Task: estimate the HSE result for Sn2GeSi5 (P-42m).
Answer: theoretical minimum direct band gap 0.872 eV, reciprocal of the direction-averaged inverse hole effective mass 0.162 m_e, G_Hill 52.28 GPa, Young's modulus (Voigt–Reuss–Hill average) 127.7 GPa, stiffness matrix element C11 127.9 GPa and stiffness matrix element C12 49.94 GPa

Q: What does DD-RSH-CAM give for ZrHf2S2Se4 (C2/m) ((001) biaxial strain, ε∥ = -3%, ε⊥ = 0)?
A: The theoretical minimum direct band gap is 1.218 eV.

Task: estimate the HSE12 result for RbNa2Sc3S6 (Cm).
Answer: theoretical minimum direct band gap 3.755 eV, G_Hill 26.85 GPa, Young's modulus (Voigt–Reuss–Hill average) 68.84 GPa, νH 0.282, polycrystalline longitudinal sound velocity 5.540 km/s and polycrystalline transverse sound velocity 3.054 km/s

Q: What does r²SCAN give for Zn2OS (Cm)?
A: The theoretical minimum direct band gap is 1.341 eV.

Measurements on Ga2AlN3 (alloy, P63mc) find a band gap of 4.09 eV (film, photoluminescence peak).
Task: estimate the DD-r2SCANH result for Ga2AlN3 (P3m1).
Answer: theoretical minimum direct band gap 4.154 eV

Task: estimate the HSE result for In3P2N (I-4m2).
Answer: theoretical minimum direct band gap 0.338 eV

Task: estimate the HSE03 result for GeSi2C3 (Cm) (+2% (001) biaxial strain).
Answer: theoretical minimum direct band gap 2.249 eV

Task: estimate the HSE result for Ga2HgS2Se2 (C2) ([100], [010] shear strain component = +1.5%).
Answer: theoretical minimum direct band gap 2.152 eV

Q: What does HSE give for LuZnRbBr6 (P312)?
A: The theoretical minimum direct band gap is 4.632 eV, the reciprocal of the direction-averaged inverse hole effective mass is 1.777 m_e, the G_Hill is 5.63 GPa, the Young's modulus (Voigt–Reuss–Hill average) is 14.85 GPa, the stiffness matrix element C11 is 30.50 GPa and the stiffness matrix element C12 is 14.44 GPa.

Task: estimate the mBJ result for SnZrTiS6 (Cm) (-0.8% (001) biaxial strain).
Answer: theoretical minimum direct band gap 1.202 eV

Task: estimate the GGA-PBEsol result for TlPbRbBr6 (P312).
Answer: theoretical minimum direct band gap 1.631 eV

Q: What does HISS give for GaAl2InAs2Sb2 (Pm)?
A: The theoretical minimum direct band gap is 1.000 eV.

Q: What does TM give for Rb2AsAgCl6 (Fm-3m)?
A: The theoretical minimum direct band gap is 2.393 eV.

Q: What does MN15 give for Al2InNP2 (Imm2) (8 GPa)?
A: The theoretical minimum direct band gap is 3.489 eV.

Task: estimate the HISS result for CuNa2AsSe4 (I-42m).
Answer: theoretical minimum direct band gap 1.677 eV and reciprocal of the direction-averaged inverse hole effective mass 1.260 m_e

As measured, unstrained LaAlO3 (R-3c) has a band gap of 5.6 eV (single crystal, optical measurement).
Task: estimate the B3LYP result for rhombohedral lanthanum aluminum oxide ((10-10) biaxial strain, ε∥ = +2.4%, ε⊥ = 0).
Answer: theoretical minimum direct band gap 5.817 eV

Task: estimate the r²SCAN result for PdTiBa2O6 (Fm-3m).
Answer: theoretical minimum direct band gap 0.828 eV

Task: estimate the SCAN0 result for RbAsCl3F (P1).
Answer: theoretical minimum direct band gap 5.771 eV

Task: estimate the HSE result for ZnRbSb (P63/mmc) (in the unit cell of KZnSb).
Answer: theoretical minimum direct band gap 1.455 eV

Task: estimate the HSE result for Ga3InAu4Hf4 (P-43m) (2 GPa).
Answer: theoretical minimum direct band gap 0.761 eV

Q: What does HSE06+D3 give for orthorhombic SiS2 (Ibam) (-1.5% uniaxial strain along [100])?
A: The theoretical minimum direct band gap is 4.512 eV.

Q: What does HSE give for Ga3In2Sc2N7 (R3m) (in the unit cell of Sc2In2Al3N7)?
A: The theoretical minimum direct band gap is 2.235 eV.

Task: estimate the HSE result for Cu2CdGeS2Te2 (Fmm2) (on the lattice of Cu2CdSnS2Te2).
Answer: theoretical minimum direct band gap 0.597 eV

Task: estimate the HSE result for BaP (C2/m).
Answer: theoretical minimum direct band gap 0.336 eV

Task: estimate the r2SCAN+D3(BJ) result for ZnCdMg2O4 (Pmmm).
Answer: theoretical minimum direct band gap 1.630 eV

When unstrained MgTe (zincblende, F-43m) is measured, the band gap is 3.4 eV (direct, low temperature).
Task: estimate the r²SCAN result for zinc-blende magnesium telluride (+1.6% [001] uniaxial strain).
Answer: theoretical minimum direct band gap 3.060 eV

Task: estimate the HSE result for Ga2BP3 (Imm2).
Answer: theoretical minimum direct band gap 1.924 eV and reciprocal of the direction-averaged inverse hole effective mass 0.256 m_e

Experiment gives unstrained InSe (rhombohedral, R3m) a smallest direct gap of 1.35 eV.
Q: What does r2SCAN+D3(BJ) give for monoclinic indium(II) selenide ([010], [100] shear strain component = +2.25%)?
A: The theoretical minimum direct band gap is 1.607 eV.

Task: estimate the HSE06+D3(BJ) result for Y2SiBr2 (R-3m).
Answer: theoretical minimum direct band gap 0.883 eV

Q: What does GGA-PBEsol give for Ge5SSeTe3 (Cm)?
A: The theoretical minimum direct band gap is 0.429 eV.

Q: What does mTASK give for InAuRa2O4 (P4/mmm) (+1.5% (110) biaxial strain)?
A: The theoretical minimum direct band gap is 2.432 eV.

Q: What does B3LYP give for HgSnS2 (P3m1)?
A: The theoretical minimum direct band gap is 1.935 eV.